Simulation summary

Within DFT-LDA, the chromium nitride Cr3N [P6322, #182] is found to have a density of states N(E) averaged over approximately EF ± 0.2 eV of 0.946 states/eV per atom.
the calcium zinc oxide Ca3ZnO [Pm-3m, #221] was studied in AM05 (remark: without LO-TO splitting), where its maximum zone-center phonon frequency (no LO-TO splitting) equals 272 1/cm.
Within HSE06 hybrid DFT, the beryllium oxide BeO2 [Pa-3, #205] is found to have a Hill-averaged Poisson ratio of 0.195, a polycrystalline P-wave velocity of 11.26 km/s, a transverse elastic wave velocity in the polycrystal of 6.933 km/s and a Debye temperature derived from elastic moduli of 1224 K.
Hf3Pd2Zn [P4mm] was studied in HSE06 hybrid DFT, where its calculated band gap Eg equals 0.00 eV.
Within GGA-PBEsol, Al3In3SbAs5 [Cm, #8] is found to have a bulk modulus of 55 GPa.
Within r2SCAN meta-GGA, 2H-Ge (+4.5% shear deformation between [0001] and [11-20]) (remark: without LO-TO splitting) is found to have a maximum zone-center phonon frequency (no LO-TO splitting) of 295 1/cm. Experimentally, unstrained Ge (4-layer polytype, P63/mmc) has a highest zone-centre phonon of 299 cm⁻¹ (powder, Raman).
Within GGA-PBEsol, Sc4InN2S [P-6m2, #187] (remark: doubtful) is found to have a ρab (phonon-limited, 300 K) of 16.27 μΩ cm.
the tantalum iridium germanide TaIrGe [F-43m, #216] was studied in r2SCAN meta-GGA, where its frequency of the lowest Γ-point optical mode (negative values denote imaginary frequencies) equals 180.5 1/cm, its average high-frequency dielectric constant equals 16.47, its directionally averaged long-wavelength refractive index equals 4.058 and its linear birefringence (e-ray index minus o-ray index) equals 0.000.
Be2HgZnS4 [Cm] (on the lattice of Be2HgZnSe4) was studied in GGA-PBEsol, where its calculated smallest valence-to-conduction band gap at the same k-point equals 1.306 eV.
the Mg-Ni-Pt-Pd compound Mg6NiPtPd4 [I4/mmm, #139] was studied in GGA-PBEsol, where its polycrystalline P-wave velocity equals 4.798 km/s, its transverse elastic wave velocity in the polycrystal equals 2.517 km/s and its Debye temperature derived from elastic moduli equals 338.5 K.
the rubidium manganese selenide RbMnSe2 [I-4m2, #119] was studied in r2SCAN+rVV10, where its density of states N(E) averaged over approximately EF ± 0.2 eV equals 0.413 states/eV per atom, its mean carrier speed at the Fermi energy equals 3.398 10⁵ m/s, its spin polarisation near the Fermi level equals 100 % and its highest spin magnetic moment among all atomic sites equals 4.048 Bohr magnetons.
the magnesium zirconium nitride MgZrN2 [R-3m, #166] was studied in r2SCAN meta-GGA (remark: without LO-TO splitting), where its maximum zone-center phonon frequency (no LO-TO splitting) equals 643 1/cm.
MnInAl [P42/mmc] was studied in GGA-PBEsol (remark: not the ground state), where its bulk modulus equals 91 GPa.
the Hf-Mn-Ru compound HfMnRu2 [P4/mmm, #123] was studied in MACE-MPA-0 (machine-learned potential), where its C44 equals 115.7 GPa, its Hill-averaged Poisson ratio equals 0.269, its polycrystalline P-wave velocity equals 5.443 km/s, its transverse elastic wave velocity in the polycrystal equals 3.059 km/s and its Debye temperature derived from elastic moduli equals 408.7 K.
Within r2SCAN meta-GGA, the calcium platinum boride CaPt6B2 [P6/mmm, #191] is found to have a ρab (phonon-limited, 300 K) of 8.470 μΩ cm, a c-axis electron-phonon resistivity at 300 K of 6.872 μΩ cm, an electron-phonon coupling constant λ of 0.202 and a 300 K electron mean free path of 19.20 nm.
Within GGA-PBEsol, Cs2K2OIBr [I4mm, #107] is found to have an electron band mass of 0.35 m_e.